{"compound": "CdZn3S4", "space_group": "P3m1", "method": "WC", "volume [Å³ per atom]": 20.4}
{"compound": "SnGe4SeTe4", "space_group": "R3m", "method": "rVV10", "volume [Å³ per atom]": 29.3}
{"compound": "silver cerium arsenide Ag2CeAs2", "space_group": "P-3m1", "method": "PET-OMat-S (machine-learned potential)", "volume [Å³ per atom]": 22.3}
{"compound": "Ni-Ag-Cu-Sn compound Ni4AgCuSn2", "space_group": "P4/mmm", "system": "-0.5% uniaxial strain parallel to [100]", "method": "DFT (PBEsol)", "volume [Å³ per atom]": 13.5}
{"compound": "BC2N", "space_group": "P222_1", "system": "-1% uniaxial strain parallel to [001]", "method": "DFT (LDA)", "volume [Å³ per atom]": 5.7}
{"compound": "calcium nickel phosphide Ca2Ni6P5", "space_group": "I4/mmm", "system": "external pressure of 6 GPa", "method": "DFT (PBEsol)", "volume [Å³ per atom]": 12.8}
{"compound": "PdNiSi2", "space_group": "Pmn21", "system": "+1% uniaxial strain along [001]", "method": "DFT (PBE)", "volume [Å³ per atom]": 13.8}
{"compound": "iron nickel boride FeNiB2", "space_group": "I-4m2", "system": "+2.4% equibiaxial strain in (100)", "method": "DFT (PBE)", "volume [Å³ per atom]": 8.2}
{"compound": "Cu3V2Sb4", "space_group": "P63/mmc", "system": "-0.75% uniaxial strain along [1-100]", "method": "DFT (PBEsol)", "volume [Å³ per atom]": 17.9}
{"compound": "cadmium oxide", "space_group": "Fm-3m", "lab value": "volume = 12.95 Å³/atom (diffraction)", "method": "optB88-vdW", "volume [Å³ per atom]": 13.5}
{"compound": "In6ZnSiN8", "space_group": "Pm", "method": "DFT (PBEsol)", "volume [Å³ per atom]": 14.4}
{"compound": "NiFe", "space_group": "P4mm", "system": "started as Cmm2", "lab value": "NiFe (P4/mmm): volume = 11.49 Å³/atom (diffraction)", "method": "PET-OMat-S (machine-learned potential)", "volume [Å³ per atom]": 11.2}
{"compound": "magnesium copper oxide MgCuO2", "space_group": "P-6m2", "method": "DFT (PBE)", "volume [Å³ per atom]": 11.4}
{"compound": "AlB3P4", "space_group": "P-6m2", "method": "DFT (LDA)", "volume [Å³ per atom]": 18.0}
{"compound": "alpha-quartz-type carbon dioxide", "lab value": "CO2 (Pa-3): volume = 14.82 Å³/atom (150 K, diffraction)", "method": "MACE-MPA-0 (machine-learned potential)", "volume [Å³ per atom]": 7.4}
{"compound": "Ni-Cu-Al compound NiCu9Al2", "space_group": "P-3m1", "system": "external pressure of 2.5 GPa", "method": "DFT (PBEsol)", "volume [Å³ per atom]": 11.5}
{"compound": "cobalt nickel silicide Co3NiSi8", "space_group": "C2/m", "system": "+2% uniaxial strain parallel to [100]", "method": "PET-OMat-S (machine-learned potential)", "volume [Å³ per atom]": 12.9}
{"compound": "SbGa4AlN6", "space_group": "P3m1", "method": "PET-MAD-S 1.6 (machine-learned potential)", "volume [Å³ per atom]": 12.2}
{"compound": "corundum-type chromia", "system": "+1.5% uniaxial strain parallel to [11-20]", "lab value": "unstrained Cr2O3 (R-3c): volume = 9.66 Å³/atom (diffraction)", "method": "CHGNet 0.3.0 (machine-learned potential)", "volume [Å³ per atom]": 10.3}
{"compound": "Nb-Re compound NbRe", "space_group": "Cmmm", "method": "PET-OMat-S (machine-learned potential)", "volume [Å³ per atom]": 16.5}
{"compound": "potassium mercury chloride KHgCl3", "space_group": "Pm-3m", "method": "DFT (PBE)", "volume [Å³ per atom]": 30.4}
{"compound": "Ti-Co-Ag-Al compound TiCoAgAl", "space_group": "P4mm", "method": "WC", "volume [Å³ per atom]": 14.1}
{"compound": "CoCsGeO4", "space_group": "Pna2_1", "method": "PBE+U", "volume [Å³ per atom]": 18.7}
{"compound": "WGeSi", "space_group": "I4mm", "method": "DFT (PBE)", "volume [Å³ per atom]": 14.6}